Within HSE06, hafnium titanium platinum sulfide (HfTiPtS₆) [No. 156] (remark: doubtful: it includes the strain energy of another functional's geometry) is found to have an enthalpy of formation of -1.19 eV/atom.

Within SOGGA, Ga₃Al₂P₄Sb [No. 160] is found to have an enthalpy of formation of -0.31 eV/atom.

Ga₂AlBP₄ [No. 160] was studied in r2SCAN, where its enthalpy of formation equals -0.38 eV/atom.

Pt₃Zn intermetallic [No. 139] was studied in r2SCAN, where its enthalpy of formation equals -0.30 eV/atom.

Sc₂GeS [No. 122] was studied in HSE06, where its enthalpy of formation equals -0.99 eV/atom.

Within PET-OMat-S (machine-learned potential), vanadium copper selenide (VCuSe₂) [No. 186] is found to have an enthalpy of formation of -0.43 eV/atom.

ZnSc2SnN4 [I-4] was studied in HSE06, where its enthalpy of formation equals -0.85 eV/atom.

BeCu₂Br₃Cl [No. 8] was studied in PBEsol, where its enthalpy of formation equals -0.73 eV/atom.

barium lanthanum nickel oxide (BaLaNiO₄) [No. 107] was studied in r2SCAN, where its enthalpy of formation equals -2.56 eV/atom.

ZrAgGa intermetallic [No. 107] was studied in r2SCAN, where its enthalpy of formation equals -0.27 eV/atom.

Within r2SCAN+rVV10, Sn₂Ge₂Se₂STe [No. 6] is found to have an enthalpy of formation of -0.28 eV/atom.

Within MACE-MPA-0 (machine-learned potential), magnesium iridium gallium germanide (Mg₃IrGa₃Ge₂) [No. 189] is found to have an enthalpy of formation of -0.29 eV/atom.

HfTiC [Pmn21] was studied in r2SCAN+SOC, where its enthalpy of formation equals -0.73 eV/atom.

Within MACE-MPA-0 (machine-learned potential), InGaSb₂O₈ [No. 2] is found to have an enthalpy of formation of -1.72 eV/atom.

Al6P5As [Pmm2] was studied in LDA, where its enthalpy of formation equals -0.61 eV/atom.

Within SevenNet-0+D3(BJ) (machine-learned potential), ThCdNAs [R-3m] is found to have an enthalpy of formation of -1.13 eV/atom.

Within MS-PBEl, platinum aluminum germanide (Pt₅AlGe) [No. 123] is found to have an enthalpy of formation of -0.63 eV/atom.

Within MACE-MPA-0 (machine-learned potential), Ca2PSb2 [Immm] is found to have an enthalpy of formation of -0.71 eV/atom.

Within HSE06, Zn₇Rh intermetallic [No. 225] (remark: doubtful: it includes the strain energy of another functional's geometry) is found to have an enthalpy of formation of -0.20 eV/atom.

barium gold telluride (BaAu₂Te₂) [No. 139] was studied in PBEsol, where its enthalpy of formation equals -0.60 eV/atom.

gamma-TiAl [No. 123] was studied in PET-OMAD-S (machine-learned potential), where its enthalpy of formation equals -0.41 eV/atom. As measured, it has a formation enthalpy of -72.7 kJ/mol.

Within rMS-RPBEl, Rb₂Li₂Cd₂SeS₃ [No. 5] is found to have an enthalpy of formation of -1.03 eV/atom.

Within PET-OMat-S (machine-learned potential), gallium aluminum antimonide (GaAlSb₂) [No. 25] is found to have an enthalpy of formation of -0.14 eV/atom.

Sc₂Zr₂Ag intermetallic [No. 139] was studied in BEEF-vdW, where its enthalpy of formation equals -0.09 eV/atom.

Within PBEsol, LaYInZn [F-43m] is found to have an enthalpy of formation of -0.41 eV/atom.

La3CSb [Pm-3m] was studied in PBEsol, where its enthalpy of formation equals -0.58 eV/atom.

lead tin telluride (Pb₄SnTe₅) [No. 139] was studied in r2SCAN, where its enthalpy of formation equals -0.46 eV/atom.

AgCu₅ intermetallic [No. 155] was studied in optB88-vdW (remark: doubtful: it includes the strain energy of another functional's geometry), where its enthalpy of formation equals 0.09 eV/atom.

Within r2SCAN, AlB3N3Sb [Cm] (remark: doubtful) is found to have an enthalpy of formation of -0.47 eV/atom.

Ta₂NbMo₃ intermetallic [No. 166] was studied in PBEsol, where its enthalpy of formation equals 0.04 eV/atom.

lithium indium telluride (LiInTe₂) [No. 164] was studied in MACE-MPA-0 (machine-learned potential), where its enthalpy of formation equals -0.54 eV/atom.

Within r2SCAN, Cd2As3P [C2] is found to have an enthalpy of formation of -0.15 eV/atom.